* Ti2Co2SnTe (titanium cobalt tin telluride) in P-4m2, tetragonal: HSE06 hybrid DFT theoretical least direct gap 1.32 eV
* Sc2Os intermetallic in I4/mmm, tetragonal, compare: mixture: DFT-LDA theoretical band gap in LDA 0.00 eV
* Tl2UCl5 in Pnma: r2SCAN+rVV10 energy of formation -1.81 eV/atom
* Li8Cd4InSn2SbTe16 in P-4m2: r2SCAN+rVV10 net moment 0.00 μB/atom
* CuGa3V4O16 (copper gallium vanadium oxide) in P2/m, monoclinic: r2SCAN+U volume 11.4 Å³/atom
* Y3Ge2Sb in Pmmn, orthorhombic: r2SCAN meta-GGA volume 25.2 Å³/atom
* Zr2Si2SbTe in P4mm, tetragonal: r2SCAN meta-GGA bulk modulus 102 GPa
* Ca18HfSn11O42 in P1, (100) surface: r2SCAN meta-GGA surface energy 0.97 J/m2
* SiN (silicon mononitride) in Cmc2_1, orthorhombic: HSE06 hybrid DFT net moment 0.00 μB/atom
* LiMnTe2 (lithium manganese telluride) in I-42d, tetragonal: r2SCAN meta-GGA net moment 1.00 μB/atom
* Ba2Cu3Si (barium copper silicide) in P6/mmm, hexagonal: r2SCAN meta-GGA shear modulus 16 GPa, Young's modulus 44 GPa
* Ti5GeC2N2 in P6_3/mmc, hexagonal: r2SCAN meta-GGA net moment 0.00 μB/atom
* PtGe4 (platinum germanide) in Ccce, orthorhombic, (010) facet: RPBE (remark: on (010), next to Ge) barrier to splitting adsorbed O2 in RPBE 0.09 eV, energy of O2's fragments side by side in RPBE -3.93 eV
* Sr3Cu3Mn2O4S3 in Pmm2: r2SCAN meta-GGA energy of formation -1.78 eV/atom
* Rb2SrCa6 intermetallic in P-3m1, trigonal: HSE06 hybrid DFT theoretical band gap 0.00 eV
* SnOsCo2Sc12Si2 in Immm, orthorhombic: r2SCAN meta-GGA (remark: the magnetic order is undecided) net moment 0.00 μB/atom
* NaWS4 (sodium tungsten sulfide) in P1, triclinic: r2SCAN+rVV10 theoretical band gap 1.40 eV
* Hg8Cd7PdO16 in P-1: HSE06 hybrid DFT volume 16.5 Å³/atom
* HfAl12 in P63/m: r2SCAN meta-GGA net moment 0.00 μB/atom
* tetragonal SrTiO3 in I4/mcm: HSEsol theoretical band gap 3.42 eV; vs lab value: band gap 3.26 eV (perovskite, single crystal, 3 K, optical absorption)
* CaLaLuO2F4 in P3m1: r2SCAN meta-GGA energy of formation -4.11 eV/atom
* LiGdAg3Ir3S8O32 in C2, monoclinic: r2SCAN meta-GGA (remark: the magnetic order is undecided) net moment 0.15 μB/atom
* Co3SbTe2 in Cmcm, orthorhombic, (110) facet: r2SCAN meta-GGA work function 4.85 eV
* V2O5 (divanadium pentoxide) in C2, monoclinic: HSE06 hybrid DFT energy of formation -2.35 eV/atom; vs lab value: V2O5 (Pmmn): formation enthalpy -1552 kJ/mol (298 K)
* CsY2CuSe4 in Cmcm, (130) surface: r2SCAN+rVV10 ionization energy 4.30 eV
* Cu15Sc7Ir8O30 (copper scandium iridium oxide) in C2/m, monoclinic, (110) facet: r2SCAN meta-GGA work function 4.65 eV
* Tm3AlO6 (thulium aluminum oxide) in R-3, rhombohedral, interstitial Ru (Ru_i): the study of a defect (r2SCAN, against HSE06's band edges) defect's formation energy in mid-gap, under the growth that favours it 4.57 eV, mid-gap cost of interstitial Ru from its element 4.57 eV
* CuGaW2O8 (copper gallium tungsten oxide) in C2/c, monoclinic: HSE06 hybrid DFT net moment 0.00 μB/atom
* SnSiO4 in I41/amd, (100) surface: r2SCAN meta-GGA ionization energy 8.03 eV
* Ba2NiNbO6 (barium nickel niobium oxide) in R3m, rhombohedral: r2SCAN+U (remark: the crystal is unstable) energy to give off O2 1.57 eV per molecule
* ThSi (thorium monosilicide) in Cmcm, orthorhombic: r2SCAN+rVV10 energy of formation -0.71 eV/atom; vs lab value: ThSi (Pnma): formation enthalpy -30.6 kcal/mol (298 K)
* Ir2Zn2Al in I4/mmm: r2SCAN meta-GGA shear modulus 103 GPa, Young's modulus 264 GPa